compound & space group & system & theory & remark & result & experiment \\
\hline
Ni$_{2}$CoW(100) surface & I4/mmm & film 7.0 angstroms in thickness & DFT (r2SCAN) & doubtful: the cells may be in different spin or electronic states, so their differences needn't come from the stated change & mean density of states in a window of roughly ±0.2 eV centred on E$_{F}$ 1.098 states/eV per atom & - \\
PbZnBa & Cmcm & - & SevenNet-l3i5 (machine-learned potential) & - & volume per atom 34.1 Å3/atom & PbZnBa (P63/mmc): volume 32.34 Å³/atom (diffraction) \\
Hg$_{3}$Pd$_{6}$Mg$_{3}$La$_{2}$Sr & F222 & - & hybrid DFT (HSE06) & doubtful: it includes the strain energy of another functional's geometry & formation energy from the elements -0.72 eV/atom & - \\
chalcopyrite AgGaSe2 & I-42d & Al substituting for Ga, 1 in 8 & revPBE0 & - & calculated largest gap near E$_{F}$ 2.179 eV; calculated energy separation between the highest filled and lowest empty states 2.179 eV & undoped AgGaSe2 (I-42d): band gap 1.83 eV \\
PdRb$_{2}$Br$_{4}$Cl$_{2}$(101) surface & I4/mmm & film 5.9 angstroms in thickness & sX-LDA & - & IP 7.03 eV & - \\
Cd$_{2}$Re$_{5}$MnGe$_{4}$ & Cmmm & - & optB86b-vdW & not the ground state & net magnetic moment μ 0.26 μ_B/atom & - \\
Al$_{5}$AgSe$_{8}$ & P$\bar{4}$2m & - & PET-OMAD-S+D3(BJ) (machine-learned potential) & - & formation energy from the elements -0.67 eV/atom & - \\
NiMo$_{7}$ & Im$\bar{3}$m & neutral molybdenum vacancy (next to 8 Mo), in the molybdenum-rich limit, using a cell of 32 atoms & DFT (PBEsol) & - & ΔE$_{f}$ 2.85 eV & - \\
Zn$_{5}$Mg$_{3}$S$_{3}$O$_{2}$SeTe$_{2}$ & Pmm2 & - & DFT (PBEsol) & - & formation energy from the elements -0.98 eV/atom & - \\
LuHOSe & P2$_{1}$/m & - & BEEF-vdW & - & electron effective mass 1.02 mₑ & - \\
Ti2Si3 & Fmmm & Sb substituting for Si (site 1 of 2), 1 in 18 & DFT (PBEsol) & - & mean density of states in a window of roughly ±0.4 eV centred on E$_{F}$ 0.387 states/eV per atom & - \\
Ga$_{2}$InNi$_{2}$ & - & thin film exposing the (10$\bar{1}$0) face, thickness: approx. 11 Å, indexing: ordered cell, substitution: Zn for outermost Ga & MVS & - & workfunction 4.59 eV & - \\
Pd3SeSTe4 & Cm & - & DFT (PBEsol) & - & mean density of states in a window of roughly ±0.4 eV centred on E$_{F}$ 0.466 states/eV per atom & - \\
InAu$_{4}$ & I4/m & - & hybrid DFT (HSE06) & - & calculated band gap 0.00 eV & - \\
stibnite Sb2S3 & Pnma & - & TPSS & - & electron effective mass 0.40 mₑ & - \\
IrCa$_{2}$Sr(001) surface & Cmcm & film 4.6 angstroms in thickness & DFT (r2SCAN) & - & mean density of states in a window of roughly ±0.2 eV centred on E$_{F}$ 0.546 states/eV per atom & - \\
La2CoNiN & P4/mmm & neutral N vacancy, 30-atom cell & HISS & - & mean density of states in a window of roughly ±0.4 eV centred on E$_{F}$ 0.376 states/eV per atom & - \\
Ag2In3Bi & Fmm2 & (110) surface, 9.9 Å film & r²SCAN+SOC & doubtful: it includes the strain energy of another functional's geometry & γ$_{surf}$ 0.46 J/m^2 & - \\
Sn$_{5}$Ge$_{5}$Si$_{2}$ & P3m1 & substitutional aluminum on the germanium site (site 1 of 5), on 1 of 15 sublattice sites & DFT (LDA) & doubtful: it includes the strain energy of another functional's geometry & substitutional energy 0.25 eV & - \\
Ga$_{2}$Ag$_{2}$SSe$_{3}$ & C2 & - & DFT (PBEsol) & - & hole effective mass (harmonic mean over directions) 0.168 mₑ; median ħω of optical transitions 4.117 eV & - \\
NiPd$_{3}$PtFe$_{5}$ & P4mm & - & hybrid DFT (HSE06) & doubtful: it includes the strain energy of another functional's geometry & formation energy from the elements -0.33 eV/atom & - \\
Ru$_{6}$V$_{5}$Si & Cmmm & neutral vanadium vacancy (next to 8 Ru and 6 V), cell size N$_{atoms}$ = 36 & r²SCAN+SOC & - & mean density of states in a window of roughly ±0.4 eV centred on E$_{F}$ 0.868 states/eV per atom & - \\
BiZnMg & C2/m & isolated sheet, number of layers: 3 & vdW-DF3-opt2 & - & workfunction 4.27 eV & - \\
GaAl5P3Sb3 & Pmm2 & - & hybrid DFT (HSE06) & - & calculated largest gap near E$_{F}$ 0.782 eV; calculated energy separation between the highest filled and lowest empty states 0.782 eV & - \\
Pd2Au2Ag3 & C2/m & - & DFT (PBEsol) & - & formation energy from the elements -0.09 eV/atom & - \\
Y$_{3}$Si$_{4}$ & Cmcm & substitutional germanium on the silicon site (next to 2 Si), on 1 of 16 sublattice sites & OFR2 & doubtful: it includes the strain energy of another functional's geometry & substitutional energy -0.11 eV & - \\
Sc2IrO6 & P42/mnm & (001) surface, 18.7 Å film & DFT (PBEsol) & - & workfunction 3.84 eV & - \\
CdSe(001) surface & P4$_{2}$/mnm & film 4.3 angstroms in thickness & DFT (PBEsol) & - & electron affinity 3.64 eV & CdSe (hexagonal, P63mc): electron affinity 4.95 eV \\
Sb$_{3}$Se$_{4}$ & C2/m & - & BEEF-vdW & - & formation energy from the elements -0.18 eV/atom & - \\
In$_{2}$CdSiAs$_{4}$ & I$\bar{4}$2m & - & r²SCAN+SOC & - & calculated largest gap near E$_{F}$ 0.526 eV; calculated energy separation between the highest filled and lowest empty states 0.526 eV & - \\
Hf3Zr2S6Se4 & P3m1 & Sc substituting for Zr (next to 6 S), 1 in 6 & rVV10 & - & substitutional energy 0.40 eV & - \\
Al$_{3}$GaW$_{3}$Ge$_{2}$ & C2 & - & hybrid DFT (HSE06) & - & mean density of states in a window of roughly ±0.4 eV centred on E$_{F}$ 0.253 states/eV per atom & - \\